In$_3$Al$_2$P$_4$Sb in Imm2 (+0.8% uniaxial deformation along [100]) was studied in r2SCAN, where its cell volume per atom equals 25.3 A^3/atom.
Within PBEsol+D3(BJ)+U, RbSr$_3$ZnPAs$_2$ in Pmm2 is found to have a cell volume per atom of 31.4 A^3/atom.
Within HSE06, Ni$_3$Ga$_2$Zn in P-3m1 is found to have a cell volume per atom of 11.9 A^3/atom.
Ru$_3$Pt$_2$Ni in P4/mmm ((100) plane strained biaxially by +1.5%) was studied in PBEsol, where its cell volume per atom equals 13.7 A^3/atom.
ordered Mg$_{0.5}$Zn$_{0.5}$O in P4/mmm (+1.5% uniaxial deformation along [110]) was studied in r2SCAN, where its cell volume per atom equals 9.6 A^3/atom.
Within HSE03, RuCoNiAl3 in P4mm (+1% biaxial strain in the (110) plane) is found to have a cell volume per atom of 12.3 A^3/atom.
InGa$_5$P$_3$Sb$_3$ in P3m1 ((11-20) plane strained biaxially by -3%) was studied in r2SCAN+D3(BJ), where its cell volume per atom equals 24.0 A^3/atom.
Within SevenNet-l3i5+D3(BJ) (machine-learned potential), Sb2Se2Te in R3m (+2.4% uniaxial strain along [1-100]) is found to have a cell volume per atom of 27.7 A^3/atom. When unstrained Sb2Se2Te (R3m) is measured, the volume is 28.79 Å³/atom (diffraction).
NiSn in Pm-3m was studied in LDA, where its cell volume per atom equals 15.2 A^3/atom. Measurements on NiSn (P63/mmc) find a volume of 18.18 Å³/atom (diffraction).
ordered V$_3$Sn$_{0.5}$Ge$_{0.5}$ in Pm-3 was studied in r2SCAN, where its cell volume per atom equals 14.2 A^3/atom.
MgAl2Se4 in R-3m was studied in r2SCAN+D3(BJ), where its cell volume per atom equals 23.7 A^3/atom.
SrAuIn$_2$Ge in I4mm (-0.5% uniaxial deformation along [110]) was studied in HSE06, where its cell volume per atom equals 24.7 A^3/atom.
LaAlTa$_2$O$_8$ in Cmmm was studied in MACE-MPA-0 (machine-learned potential), where its cell volume per atom equals 12.8 A^3/atom.
LiRhS2 in R-3m was studied in HSE06, where its cell volume per atom equals 15.7 A^3/atom.
Within PET-OMat-S (machine-learned potential), rhombohedral LaGaO$_3$ in R-3c (+2.4% uniaxial deformation along [1-100]) is found to have a cell volume per atom of 12.3 A^3/atom. Experimentally, unstrained LaGaO3 (R-3c) has a volume of 11.91 Å³/atom (diffraction).
Na2CdI4 in Cmmm was studied in PBEsol+D3(BJ), where its cell volume per atom equals 32.8 A^3/atom.
Within HSE06, LaCu$_2$P$_2$ in I4/mmm is found to have a cell volume per atom of 17.0 A^3/atom.
YCuSe$_2$ in C2/m was studied in r2SCAN, where its cell volume per atom equals 23.2 A^3/atom.
YCuW2O8 in #2 was studied in r2SCAN, where its cell volume per atom equals 12.9 A^3/atom. Experiment gives YCuW2O8 (P1) a volume of 12.59 Å³/atom (diffraction).
AuPd in P-6m2 was studied in r2SCAN, where its cell volume per atom equals 16.2 A^3/atom.
Within PET-MAD-S 1.6 (machine-learned potential), CaLaNi2Si4 in Amm2 (at 2 GPa) is found to have a cell volume per atom of 17.0 A^3/atom.
Within HISS+SOC, Ba2CaWO6 in C2/m is found to have a cell volume per atom of 14.6 A^3/atom. In experiments on Ba2CaWO6 (I4/m), the volume is 14.81 Å³/atom (diffraction).
zircon-type LuPO$_4$ was studied in r2SCAN+D4, where its cell volume per atom equals 11.4 A^3/atom. Measurements on LuPO4 (I41/amd) find a volume of 11.45 Å³/atom (diffraction).
Mn3Pb in Fm-3m was studied in PBEsol (remark: not the ground state), where its cell volume per atom equals 14.4 A^3/atom.
Within r2SCAN+SOC, YPt$_3$P in P4mm ((001) plane strained biaxially by -2%) is found to have a cell volume per atom of 16.9 A^3/atom.
Within PET-OMAD-S (machine-learned potential), Ag$_2$HgSiTe$_4$ in I-42m is found to have a cell volume per atom of 30.8 A^3/atom.
LaSc2In3 in P4/mmm was studied in r2SCAN, where its cell volume per atom equals 25.0 A^3/atom.
Within MACE-MPA-0+D3(BJ) (machine-learned potential), SrHgAsH in P3m1 is found to have a cell volume per atom of 20.8 A^3/atom.
Within vdW-DF3-opt2, C11b Ti$_2$Pd ((110) plane strained biaxially by -0.75%) is found to have a cell volume per atom of 15.7 A^3/atom. Experiment gives unstrained Ti2Pd (I4/mmm) a volume of 16.00 Å³/atom (diffraction).
Within optB88-vdW, Li$_6$TePo$_2$ in Immm is found to have a cell volume per atom of 24.6 A^3/atom.
Within PBEsol, Cd$_4$HgSeTe$_4$ in R3m is found to have a cell volume per atom of 33.0 A^3/atom.
Within rigid-ion Morse (force field), post-perovskite MgGeO$_3$ in Cmcm ((010) plane strained biaxially by -2%) is found to have a cell volume per atom of 9.1 A^3/atom. Measurements on unstrained MgGeO3 (C2/c) find a volume of 10.88 Å³/atom (293 K, diffraction).